DFT results

Task: estimate the GFN1-xTB (tight binding) result for orthorhombic TiO3 (Cmcm, orthorhombic) (remark: without LO-TO splitting).
Answer: highest Γ-point phonon frequency 1239 1/cm

Q: What does PET-OMat-S (machine-learned potential) give for orthorhombic IrCo6Ni5 (Cmmm, orthorhombic) (+4.5% uniaxial strain parallel to [001]) (remark: doubtful: it relaxed to a cell whose proportions differ from the given one's by over 8%)?
A: The strain energy is 12.95 meV atom⁻¹ and the uniaxial stress (tension positive) is 8.636 GPa.

Q: What does HSE06 give for MoPdSe4 (P21/c)?
A: The V/N is 19.2 Å³/atom.

Q: What does SevenNet-l3i5 (machine-learned potential) give for rhombohedral V3Al2C2N3 (R3m, rhombohedral)?
A: The V/N is 8.8 Å³/atom.

Task: estimate the GFN1-xTB (tight binding) result for monoclinic TiSe2 (C2/m, monoclinic).
Answer: V/N 24.3 Å³/atom
Experimentally, TiSe2 (P-3m1) has a volume of 21.80 Å³/atom (diffraction).

Q: What does PBEsol give for trigonal BiGaTeO6 (P312, trigonal)?
A: The low-frequency dielectric constant is 22.3.

Q: What does r2SCAN give for rhombohedral Ta6V6PdPt3 (R3, rhombohedral)?
A: The volumetric mass density is 13.90 g/cc, the ⟨d_NN⟩ is 2.561 angstrom, the lattice parameter a is 7.039 angstrom, the lattice parameter c is 17.41 angstrom and the average V-site bond length (14 nearest neighbors) is 2.895 angstrom.

Task: estimate the TASK result for orthorhombic N (Immm, orthorhombic) (remark: doubtful).
Answer: hole eff. mass (directional harmonic avg.) 6.380 m_e

Q: What does r2SCAN give for rhombohedral RuCo3Ni3 (R3m, rhombohedral)?
A: The lattice parameter a is 2.527 angstrom, the lattice parameter c is 42.82 angstrom, the volumetric mass density is 9.549 g/cc, the ⟨d_NN⟩ is 2.473 angstrom, the smallest first-neighbour distance of nickel is 2.466 angstrom and the largest Ni–ligand distance in the first coordination shell is 2.527 angstrom.

Task: estimate the PBEsol result for SnSi5Ge6 (P3m1).
Answer: V/N 22.3 Å³/atom

Task: estimate the AM05 result for NbMo3 (Immm).
Answer: average DOS within approximately ±0.2 eV of the Fermi level 0.508 states/eV per atom and average v_F 7.465 10⁵ m/s

Task: estimate the r2SCAN+D3(BJ) result for SrAu2F12 (P-4m2).
Answer: formation enthalpy -1.66 eV per atom